DFT results

- trigonal Mo2Nb (P-3m1), +1.2% (0001) biaxial strain: PET-OMAD-S (machine-learned potential) (remark: without LO-TO splitting) highest-frequency Γ mode without LO–TO splitting 220 cm⁻¹
- SnPb3Te4 (R3m): optB88-vdW (remark: without LO-TO splitting) highest-frequency Γ mode without LO–TO splitting 76 cm⁻¹; vs expt.: Sn0.25Pb0.75Te (alloy, Fm-3m): highest zone-centre phonon 35.7 cm⁻¹ (film, 300 K, infrared reflectivity)
- rhombohedral GaInSe3 (R32): LDA (remark: without LO-TO splitting) highest-frequency Γ mode without LO–TO splitting 221 cm⁻¹
- wurtzite GaAs (P63mc), at 2 GPa: PBEsol (remark: without LO-TO splitting) highest-frequency Γ mode without LO–TO splitting 273 cm⁻¹; vs expt.: GaAs (P63mc): highest zone-centre phonon 267 cm⁻¹ (nanostructure, Raman scattering at room temperature)
- hexagonal vanadium diboride, uniaxial strain ∥ [1-100]: +1.6%: PBE (remark: without LO-TO splitting) highest-frequency Γ mode without LO–TO splitting 911 cm⁻¹
- rhombohedral GeSi7 (R3m): PET-OMat-S (machine-learned potential) (remark: without LO-TO splitting) highest-frequency Γ mode without LO–TO splitting 497 cm⁻¹
- orthorhombic Ge2TaTi (Pmm2): PET-OMAD-S (machine-learned potential) (remark: without LO-TO splitting) highest-frequency Γ mode without LO–TO splitting 320 cm⁻¹
- MgSnN2 (P3m1): revPBE (remark: without LO-TO splitting) highest-frequency Γ mode without LO–TO splitting 627 cm⁻¹